compound & symmetry & system & theory & remark & result & measured \\
\hline
Fe3Co4Zn & Im-3m & - & r2SCAN meta-GGA & - & highest magnetic moment on any atom 3.02 μ_B; saturation magnetic polarisation Js 1.92 T; modulus of the electron spin polarization P(EF) 68 %; E(lowest non-FM order) − E(FM) 184 meV per magnetic atom & - \\
(20-3)-oriented Ti5O7 surface & C2/m & - & r2SCAN meta-GGA & - & WF 2.5 eV & - \\
Ni5Cr2O8 & P-3 & - & r2SCAN meta-GGA & - & highest magnetic moment on any atom 2.40 μ_B; saturation magnetic polarisation Js 0.00 T; E(lowest non-FM order) − E(FM) -115 meV per magnetic atom & - \\
In(SeO4)(OH) & P-1 & (100)-oriented surface & DD-RSH-CAM, as a correction to r2SCAN+rVV10 & about 0.9 eV less on a face of like energy & DD-RSH-CAM ionization potential 12.59 eV; E_vac − E_CBM (DD-RSH-CAM) 5.16 eV & - \\
(-211)-oriented PbNd6O4(PO4)4 surface & P-1 & against: InP & band alignment (HSE06, as a correction to r2SCAN) & 4f levels left out & HSE06 valence band offset (hole barrier) from InP 1.64 eV; limiting band-offset barrier for carriers from InP at the most stable face (HSE06) 1.64 eV & - \\
hafnium germanate (HfGeO4) & I41/amd & - & HSE06 hybrid DFT & - & theoretical Eg^dir 6.19 eV & - \\
Cs2RbAl3Si3 & P63/mcm & - & r2SCAN meta-GGA & - & formation energy from the elements -0.1 eV/atom & - \\
Ti3CuAu2 & P4/nmm & neutral V(Cu) & r2SCAN meta-GGA & - & vacancy-induced Δμ_tot 0.00 μ_B & - \\
(110)-oriented Sc4Os3In surface & P4/mmm & - & r2SCAN meta-GGA & - & specific surface energy 1.8 J/m^2 & - \\
Fe2VAl & R3m & - & HSE06 hybrid DFT & - & theoretical Eg^dir 1.18 eV & - \\
Y4Ni3Ge & Pmm2 & (001) surface & RPA, on RPBE's structures & - & ΔE_ads of CO at the RPA level -1.54 eV & - \\
Sc2TeO6 & P321 & - & r2SCAN+rVV10 & - & K0 171 GPa & - \\
Cs4Co2VReN7 & P-1 & - & HSE06 hybrid DFT & - & theoretical Eg^dir 1.70 eV & - \\
L12 yttrium trialuminide & Pm-3m & - & r2SCAN meta-GGA & - & Fermi velocity (RMS average) 9.87 10⁵ m/s; ωp,a 5.98 eV; plasma frequency ωp along b 5.98 eV; ωp (E ∥ c) 5.98 eV & - \\
potassium disilicate (K2Si2O5) & P21/c & - & r2SCAN meta-GGA & - & density 2.43 g/cm³; decomposition energy ΔEd (compound minus competing phases) 17 meV atom⁻¹; cohesive energy (E_coh) 5.53 eV/atom & K2Si2O5 (amorphous): density = 2.468 g/cm³ \\
(0001)-oriented YCu8 surface & R-3m & - & PET-MAD & - & machine learning force field (MLFF) energy of nondissociative H2 adsorption at MLFF-relaxed geometries -0.06 eV & - \\
In2SCl4 & P-1 & Cd on In's site & the study of a defect (r2SCAN+rVV10, along one configuration coordinate) & - & width of the acceptor-related luminescence band at room temperature 0.53 eV; total Huang-Rhys (HR) factor of the defect centre 35.5 & - \\
(001)-oriented Ni3PdAu2 surface & C2/m & - & RPBE & on (001), next to Au and Ni & Ea(O2(g) dissociative adsorption, RPBE) 0.96 eV; RPBE activation energy for O2* dissociation 1.05 eV; O2 dissociation TS energy (RPBE) 0.96 eV; dissociative chemisorption energy of O2 with fragments on neighbouring sites at the RPBE level -0.20 eV & - \\
Mn4H17P9O23 & P1 & - & r2SCAN+U+rVV10 & - & highest magnetic moment on any atom 4.28 μ_B; saturation magnetic polarisation Js 0.00 T; E(lowest non-FM order) − E(FM) -2 meV per magnetic atom & - \\
V2C & P-31m & - & r2SCAN meta-GGA & - & mean atomic volume 11 Å³/atom & V2C (Pbcn): volume = 10.99 Å³/atom (diffraction) \\
Ag2CdSnSe2S2 & Pc & - & r2SCAN+rVV10 & - & mean atomic volume 26 Å³/atom & - \\
LiNiN & Pmc21 & compare: mixture & RPBE & - & RPBE equilibrium volume 13.81 Å³/atom; E_form (GGA-RPBE) 0.004 eV/atom; maximum local magnetic moment (RPBE) 0.45 μ_B & - \\
Hf5CO8 & P-3m1 & - & r2SCAN meta-GGA & - & density 11.02 g/cm³; decomposition energy ΔEd (compound minus competing phases) 129 meV atom⁻¹; cohesive energy (E_coh) 7.72 eV/atom & - \\
Be2GaPN4 & I-42m & (102) surface & r2SCAN meta-GGA & - & IP 5.7 eV & - \\
bismuth pyrotitanate (Bi2Ti2O7) & Cc & - & r2SCAN meta-GGA & - & formation energy from the elements -2.4 eV/atom & - \\
Zr2N2Se & Immm & - & HSE06 hybrid DFT & - & mean atomic volume 18 Å³/atom & - \\
CsNaGe2O5 & P21/c & - & derived from HSE06, and from the study of self-trapping (r2SCAN, with the carrier's self-interaction removed), with any spin-orbit correction & - & theoretical band gap (including any spin-orbit correction) minus the self-trapped hole level depth 2.51 eV & - \\
Hf2TaO5N & P21/c & ion: Cu, by: interstitial, directions: 1 & r2SCAN (on a learned potential's structures, which DFT didn't relax again where its forces were small, with any size correction from that potential's own relaxations) & - & copper interstitial migration energy along the most favorable pathway 2.36 eV & - \\
Rb4Mg3Cl10 & I4/mmm & - & r2SCAN+rVV10 & - & mean atomic volume 26 Å³/atom & - \\
Ca10LaPd10F63 & P3 & - & DFT (PBEsol) & - & formation energy from the elements -2.4 eV/atom & - \\
Tl2Pd2O7 & Fd-3m & - & r2SCAN meta-GGA & - & mean atomic volume 12 Å³/atom & - \\
CsCl-type ScRu & - & - & r2SCAN meta-GGA & - & mean atomic volume 16 Å³/atom & volume = 16.43 Å³/atom (diffraction) \\